[rVV10] HfMoSn3Se10 (No. 8), atomically thin sheet, layer count 1: E_form = -0.36 eV per atom
[r²SCAN] Co3Pt2NiSi3 (No. 156): E_form = -0.40 eV per atom
[r2SCAN+D3(BJ)] AsSb4P (No. 8): E_form = 0.07 eV per atom
[HSE06] In2AlSb3 (Pmmn) (remark: doubtful: it includes the strain energy of another functional's geometry): E_form = 0.01 eV per atom
[r2SCAN+rVV10] SrTe3 (P-421m): E_form = -0.94 eV per atom
[LDA] Sr5N2SeS (No. 8): E_form = -1.58 eV per atom
[PBEsol] YZrAs (P4/nmm): E_form = -1.07 eV per atom
[r²SCAN] Ni5S8 (No. 12): E_form = -0.37 eV per atom
[r²SCAN] Sr2Ag2In (No. 127): E_form = -0.35 eV per atom
[HSE06] brannerite-type UTi2O6 (remark: doubtful: it includes the strain energy of another functional's geometry): E_form = -3.41 eV per atom [experiment: formation enthalpy = -2978 kJ/mol (for the composition U₀.₉₇Ti₂.₀₃O₆, at 298 K, by oxide melt solution calorimetry)]
[MACE-MPA-0 (machine-learned potential)] Li2CdTl (No. 216): E_form = -0.23 eV per atom
[LDA] Ge3SeTe2 (No. 156) (remark: doubtful: it includes the strain energy of another functional's geometry): E_form = -0.11 eV per atom
[r2SCAN+SOC] LaCuIn2 (No. 63): E_form = -0.46 eV per atom
[PBEsol] MoW7N8 (No. 44): E_form = -0.41 eV per atom
[PET-OMAD-S (machine-learned potential)] Cu4Zr2TeS5 (No. 8): E_form = -0.85 eV per atom
[r²SCAN] GdNi3PdIn (No. 160): E_form = -0.42 eV per atom
[MACE-MPA-0 (machine-learned potential)] Mg6Pt8ZnCd (No. 65): E_form = -0.76 eV per atom
[WC] SnGeHf2Br12 (No. 12) (remark: doubtful: it includes the strain energy of another functional's geometry): E_form = -1.25 eV per atom
[r²SCAN] CaMg2AsP (Cmmm): E_form = -0.90 eV per atom
[HSE06] Mg3Cd4ZnO8 (Pmm2) (remark: doubtful: it includes the strain energy of another functional's geometry): E_form = -1.70 eV per atom
[MS-PBEl] Ag3Cu2 (No. 99) (remark: doubtful: it includes the strain energy of another functional's geometry): E_form = 0.06 eV per atom
[r2SCAN+D3(BJ)] YPd7Si2 (I4/mmm) (remark: doubtful: it includes the strain energy of another functional's geometry): E_form = -0.78 eV per atom
[BEEF-vdW] Nb2MoWSe8 (No. 25): E_form = -0.68 eV per atom
[r²SCAN] Nb2SnPb3 (Fdd2): E_form = 0.04 eV per atom